Computed values

Zn$_2$SnSiN$_4$ (Pmn2$_1$, orthorhombic) by DFT-PBEsol -> Hill shear modulus 87.45 GPa, E$_{VRH}$ 225.2 GPa, ν$_{VRH}$ 0.288, aggregate compressional wave velocity V$_P$ 7.037 km/s, aggregate shear-wave velocity V$_S$ 3.840 km/s
Zr$_3$TiCo$_4$Ge$_4$ (Pm, monoclinic) by PET-OMat-S (machine-learned potential) -> Hill shear modulus 76.15 GPa, E$_{VRH}$ 196.3 GPa, ω$_{max}$(Γ) of the simulation cell 289.3 cm⁻¹, alloy formation enthalpy from the Pnma parent compounds ZrCoGe and TiCoGe 7.486 meV/atom, ν$_{VRH}$ 0.289, aggregate compressional wave velocity V$_P$ 5.761 km/s
Cu4Hg2Sn2SeSTe6 (Cm) by MACE-MPA-0 (machine-learned potential) -> Hill shear modulus 15.62 GPa, E$_{VRH}$ 41.69 GPa, ω$_{max}$(Γ) of the simulation cell 255.5 cm⁻¹, alloy formation enthalpy from the Cm parent compounds Cu$_2$HgSnSeTe$_3$ and Cu$_2$HgSnSTe$_3$ -0.055 meV/atom, ν$_{VRH}$ 0.334, aggregate compressional wave velocity V$_P$ 3.166 km/s
HfTa$_3$V$_8$ (P3m1, trigonal) by PET-MAD-S 1.6 (machine-learned potential) -> Hill shear modulus 58.13 GPa, E$_{VRH}$ 154.6 GPa, single-crystal elastic constant C11 231.1 GPa, single-crystal elastic constant C12 112.8 GPa, single-crystal elastic constant C13 117.4 GPa, single-crystal elastic constant C33 208.1 GPa
Ba$_2$RhPdGa (P4/nmm, tetragonal) by DFT-PBEsol -> Hill shear modulus 15.71 GPa, E$_{VRH}$ 41.06 GPa, single-crystal elastic constant C11 76.65 GPa, single-crystal elastic constant C12 33.60 GPa, single-crystal elastic constant C13 18.76 GPa, single-crystal elastic constant C33 42.59 GPa
MgLu2Ni9 (R3m) by SevenNet-0 (machine-learned potential) -> Hill shear modulus 52.81 GPa, E$_{VRH}$ 141.1 GPa, single-crystal elastic constant C11 219.0 GPa, single-crystal elastic constant C12 110.6 GPa, single-crystal elastic constant C13 97.54 GPa, single-crystal elastic constant C33 239.1 GPa
Ag7PdAl (Imm2) by MACE-MPA-0 (machine-learned potential) -> Hill shear modulus 26.95 GPa, E$_{VRH}$ 73.25 GPa, ω$_{max}$(Γ) of the simulation cell 206.5 cm⁻¹, alloy formation enthalpy from the I4/mmm parent compounds Pd$_8$Al and Ag$_8$Al -20.71 meV/atom, ν$_{VRH}$ 0.359, aggregate compressional wave velocity V$_P$ 3.598 km/s
HfU$_3$N$_4$ (Pm-3m, cubic) by MACE-MPA-0 (machine-learned potential) -> Hill shear modulus 87.96 GPa, E$_{VRH}$ 234.3 GPa, ω$_{max}$(Γ) of the simulation cell 420.4 cm⁻¹, alloy formation enthalpy from the Fm-3m parent compounds UN and HfN 8.972 meV/atom, ν$_{VRH}$ 0.332, aggregate compressional wave velocity V$_P$ 4.944 km/s
RbAg$_3$Te$_2$ (C2/m, monoclinic) by HISS -> Hill shear modulus 5.93 GPa, E$_{VRH}$ 14.81 GPa, ν$_{VRH}$ 0.248, aggregate compressional wave velocity V$_P$ 1.911 km/s, aggregate shear-wave velocity V$_S$ 1.106 km/s, θ$_D$^el 108.8 K
Mo$_3$GeSi$_5$ (Imm2, orthorhombic) by PET-OMAD-S (machine-learned potential) -> Hill shear modulus 152.8 GPa, E$_{VRH}$ 363.9 GPa, ν$_{VRH}$ 0.191, aggregate compressional wave velocity V$_P$ 7.650 km/s, aggregate shear-wave velocity V$_S$ 4.729 km/s, θ$_D$^el 651.7 K
wolframite-type gallium tantalate by SevenNet-l3i5+D3(BJ) (machine-learned potential) -> Hill shear modulus 76.40 GPa, E$_{VRH}$ 203.2 GPa, ν$_{VRH}$ 0.330
Mg$_2$Zn$_3$S$_5$ (C2, monoclinic) by MACE-MPA-0+D3(BJ) (machine-learned potential) -> Hill shear modulus 23.00 GPa, E$_{VRH}$ 62.23 GPa, ν$_{VRH}$ 0.353, aggregate compressional wave velocity V$_P$ 5.565 km/s, aggregate shear-wave velocity V$_S$ 2.653 km/s, θ$_D$^el 324.2 K
MgSiO$_3$ (magnesium metasilicate) (Cm, monoclinic) by DFT-PBEsol -> Hill shear modulus 38.13 GPa, E$_{VRH}$ 99.26 GPa, ν$_{VRH}$ 0.302, aggregate compressional wave velocity V$_P$ 6.316 km/s, aggregate shear-wave velocity V$_S$ 3.366 km/s, θ$_D$^el 521.3 K; vs observed: MgSiO3 (Pnma): transverse speed of sound = 6.56 km/s (isotropic average of Brillouin elastic constants); MgSiO3 (enstatite, Pbca): Poisson's ratio = 0.22; MgSiO3 (perovskite, Pnma): shear modulus = 177 GPa (298 K, Brillouin scattering), longitudinal speed of sound = 10.93 km/s (isotropic aggregate value); MgSiO3 (phase not stated): Young's modulus = 90 GPa (ceramic), Debye temperature = 710 K
Hf$_2$ZrNi$_3$Ga$_3$ (Amm2, orthorhombic) by PET-OMat-S (machine-learned potential) -> Hill shear modulus 62.44 GPa, E$_{VRH}$ 163.3 GPa, ω$_{max}$(Γ) of the simulation cell 243.6 cm⁻¹, alloy formation enthalpy from the P-62m parent compounds HfNiGa and ZrNiGa 0.028 meV/atom, ν$_{VRH}$ 0.308, aggregate compressional wave velocity V$_P$ 4.772 km/s
KLi$_2$Sb (Pmmn, orthorhombic) by MACE-MPA-0 (machine-learned potential) -> Hill shear modulus 11.43 GPa, E$_{VRH}$ 28.29 GPa, ω$_{max}$(Γ) of the simulation cell 378.8 cm⁻¹, ν$_{VRH}$ 0.238, aggregate compressional wave velocity V$_P$ 3.568 km/s, aggregate shear-wave velocity V$_S$ 2.093 km/s
RhIr3 (Fmmm) by MACE-MPA-0 (machine-learned potential) -> Hill shear modulus 213.8 GPa, E$_{VRH}$ 545.7 GPa, single-crystal elastic constant C11 637.4 GPa, single-crystal elastic constant C12 288.9 GPa, single-crystal elastic constant C13 290.8 GPa, single-crystal elastic constant C33 640.5 GPa
Mo2Sb3 (C2/m) by MACE-MPA-0 (machine-learned potential) -> Hill shear modulus 64.47 GPa, E$_{VRH}$ 165.9 GPa, ν$_{VRH}$ 0.287, aggregate compressional wave velocity V$_P$ 4.952 km/s, aggregate shear-wave velocity V$_S$ 2.707 km/s, θ$_D$^el 325.6 K
In2Al3GaP4As2 (C2) by PET-OMAD-S (machine-learned potential) -> Hill shear modulus 34.22 GPa, E$_{VRH}$ 88.48 GPa, ω$_{max}$(Γ) of the simulation cell 405.3 cm⁻¹, alloy formation enthalpy from the Imm2 parent compounds InAl$_2$P$_2$As and InGa$_2$P$_2$As 3.533 meV/atom, ν$_{VRH}$ 0.293, empirical Vickers hardness estimate 5.168 GPa
Y3Rh2AgIn3 (P-62m) by PET-OMAD-S (machine-learned potential) -> Hill shear modulus 30.92 GPa, E$_{VRH}$ 83.28 GPa, single-crystal elastic constant C11 130.2 GPa, single-crystal elastic constant C12 69.04 GPa, single-crystal elastic constant C13 79.76 GPa, single-crystal elastic constant C33 101.7 GPa
CsKCa$_2$Bi$_2$ (P4mm, tetragonal) by DFT-HSE06 -> Hill shear modulus 8.08 GPa, E$_{VRH}$ 20.90 GPa, single-crystal elastic constant C11 35.74 GPa, single-crystal elastic constant C12 4.50 GPa, single-crystal elastic constant C13 11.52 GPa, single-crystal elastic constant C33 25.19 GPa
Ba$_2$GaSn$_6$ (Fm-3m, cubic) by DFT-PBEsol -> Hill shear modulus 9.11 GPa, E$_{VRH}$ 25.26 GPa, single-crystal elastic constant C11 65.31 GPa, single-crystal elastic constant C12 23.23 GPa, single-crystal elastic constant C44 4.79 GPa, ν$_{VRH}$ 0.387
Co$_8$Mn$_3$AlGa$_4$ (Pm-3m, cubic) by SevenNet-0 (machine-learned potential) -> Hill shear modulus 60.55 GPa, E$_{VRH}$ 164.1 GPa, ω$_{max}$(Γ) of the simulation cell 308.0 cm⁻¹, alloy formation enthalpy from the Fm-3m parent compounds Co$_2$MnGa and Co$_2$AlGa 13.50 meV/atom, ν$_{VRH}$ 0.355, aggregate compressional wave velocity V$_P$ 5.698 km/s
RbK3In4Sb4H4 (R3m) by PET-OMat-S (machine-learned potential) -> Hill shear modulus 10.04 GPa, E$_{VRH}$ 25.83 GPa, single-crystal elastic constant C11 48.46 GPa, single-crystal elastic constant C12 17.17 GPa, single-crystal elastic constant C13 8.27 GPa, single-crystal elastic constant C33 27.64 GPa
Ag$_7$Cu (P4/mmm, tetragonal) by EAM (force field) -> Hill shear modulus 32.74 GPa, E$_{VRH}$ 89.41 GPa, single-crystal elastic constant C11 167.0 GPa, single-crystal elastic constant C12 66.25 GPa, single-crystal elastic constant C13 99.12 GPa, single-crystal elastic constant C33 133.6 GPa
Rb5AgAs2 (R-3m) by PET-OMat-S (machine-learned potential) -> Hill shear modulus 6.11 GPa, E$_{VRH}$ 16.04 GPa, single-crystal elastic constant C11 25.21 GPa, single-crystal elastic constant C12 13.23 GPa, single-crystal elastic constant C13 4.51 GPa, single-crystal elastic constant C33 32.64 GPa
InAl$_2$Ga$_2$Sb$_5$ (Imm2, orthorhombic) by MACE-MPA-0+D3(BJ) (machine-learned potential) -> Hill shear modulus 23.81 GPa, E$_{VRH}$ 62.33 GPa, ω$_{max}$(Γ) of the simulation cell 301.0 cm⁻¹, alloy formation enthalpy from the Imm2 parent compounds InAl$_4$Sb$_5$ and InGa$_4$Sb$_5$ -0.766 meV/atom, ν$_{VRH}$ 0.309, empirical Vickers hardness estimate 3.596 GPa
MgHgZn2S4 (Cm) by DFT-HSE06 -> Hill shear modulus 24.76 GPa, E$_{VRH}$ 65.94 GPa, ν$_{VRH}$ 0.332, aggregate compressional wave velocity V$_P$ 4.645 km/s, aggregate shear-wave velocity V$_S$ 2.332 km/s, θ$_D$^el 277.6 K
Y$_4$ScAlO$_9$ (P2$_1$/c, monoclinic) by DFT-PBEsol -> Hill shear modulus 56.87 GPa, E$_{VRH}$ 148.0 GPa, ω$_{max}$(Γ) of the simulation cell 821.9 cm⁻¹, alloy formation enthalpy from the P21/c parent compounds Y$_4$Al$_2$O$_9$ and Y$_4$Sc$_2$O$_9$ 17.34 meV/atom, ν$_{VRH}$ 0.301, aggregate compressional wave velocity V$_P$ 6.635 km/s
Ba$_2$NbSnO$_6$ (Fm-3m, cubic) by SevenNet-0 (machine-learned potential) -> Hill shear modulus 65.43 GPa, E$_{VRH}$ 149.8 GPa, ω$_{max}$(Γ) of the simulation cell 408.1 cm⁻¹, ν$_{VRH}$ 0.145, aggregate compressional wave velocity V$_P$ 4.941 km/s, aggregate shear-wave velocity V$_S$ 3.184 km/s
NaTl$_2$BiI$_6$ (R3, rhombohedral) by PET-OMat-S (machine-learned potential) -> Hill shear modulus 3.13 GPa, E$_{VRH}$ 8.59 GPa, single-crystal elastic constant C11 16.90 GPa, single-crystal elastic constant C12 11.58 GPa, single-crystal elastic constant C13 8.74 GPa, single-crystal elastic constant C33 12.67 GPa
RbK2TiCl6 (R-3) by PET-OMat-S (machine-learned potential) -> Hill shear modulus 6.08 GPa, E$_{VRH}$ 16.16 GPa, single-crystal elastic constant C11 25.58 GPa, single-crystal elastic constant C12 13.28 GPa, single-crystal elastic constant C13 9.61 GPa, single-crystal elastic constant C33 25.20 GPa
Pt$_2$Co$_5$Rh$_3$Ni$_6$ (C2, monoclinic) by SevenNet-0 (machine-learned potential) -> Hill shear modulus 66.42 GPa, E$_{VRH}$ 181.0 GPa, ω$_{max}$(Γ) of the simulation cell 270.7 cm⁻¹, alloy formation enthalpy from the Pmm2 parent compounds PtCo$_4$Ni$_3$ and PtRh$_4$Ni$_3$ -1.493 meV/atom, ν$_{VRH}$ 0.363, aggregate compressional wave velocity V$_P$ 5.207 km/s